Calculated properties

CsSc12Si2Te12 [P2/m] | r²SCAN+rVV10 | theoretical density 5.22 g/cc | decomposition energy (negative if stable) 46 meV/atom | cohesive energy of the solid 4.67 eV atom⁻¹ | DOS at the Fermi level 0.41 per eV per atom
LiRh3Ga2 [Cmmm] | DFT (r2SCAN) | bulk modulus B0 173 GPa
F4Li2Zn [Fd-3m] | DFT (r2SCAN) | net magnetic moment μ 0.00 μB/atom
CaCu3Al2 [P6/mmm] | DFT (r2SCAN) | bulk modulus B0 95 GPa
kagome-staircase nickel orthovanadate, neutral vacancy on the O sublattice (v_O) | r²SCAN+U | ΔM_tot per vacancy 0.00 μ_B
Bi3S6Sb [P2_1/m] | hybrid DFT (HSE06) | calculated electronic band gap 1.85 eV
B12CuLiSi2 [Pc] | hybrid DFT (HSE06) | calculated electronic band gap 2.23 eV
FeIr2Mg2 [P4/nmm], (001) face | DFT (r2SCAN) | work function Φ 2.81 eV
CoHf3Si3 [C2/m], (10-1) face | DFT (r2SCAN) | work function Φ 3.83 eV
CaGa4La3 [Pmmn] | r²SCAN+rVV10 | net magnetic moment μ 0.00 μB/atom
Mn3Fe3BP2 [P-62m], (10-10) surface | DFT (r2SCAN) | γ_surf 1.88 J/m²
AsB5BeLi [P2_1/c] | r²SCAN+rVV10 | shear modulus G 126 GPa | elastic modulus (E) 293 GPa
diantimony tritelluride [Pnma] | HSE06+D3 | mean atomic volume 30.5 Å³ per atom; vs experiment: Sb2Te3 (R-3m): volume = 31.97 Å³/atom (302 K, diffraction)
Ga3InS6 [Pc], (010) face | r²SCAN+rVV10 | γ_surf 0.75 J/m²
BePoTe3Zn3 [R3m] | HSE06 with spin-orbit coupling | difference between the direct and fundamental band gaps (HSE06+SOC) 0.00 eV | HSE06 band gap reduction due to spin-orbit coupling 0.79 eV
Co18Ni14IrCu7 [R3m] | DFT (r2SCAN) | mean atomic volume 10.8 Å³ per atom
As2Ca4GaNaTe3 [P2_1/c] | r²SCAN+rVV10 | shear modulus G 28 GPa | elastic modulus (E) 69 GPa
Mg3N2O6Sn3 [R-3m] | hybrid DFT (HSE06) | calculated electronic band gap 3.51 eV
Be3MgSe4 [Amm2] | r²SCAN+rVV10 | net magnetic moment μ 0.00 μB/atom
Be12C5MgN2 [I-4m2] | an optimally tuned hybrid | calculated electronic band gap 2.71 eV
NbO5Sb [Cc] | hybrid DFT (HSE06) | calculated Eg^dir 4.18 eV
SbTe5 [C2] | r²SCAN+D4 | enthalpy of formation -0.02 eV atom⁻¹
HfHo2Os2Re6Sc [P3m1] | DFT (r2SCAN) | shear modulus G 68 GPa | elastic modulus (E) 186 GPa
AcLuS3 [Pnma] | hybrid DFT (HSE06) | calculated electronic band gap 1.49 eV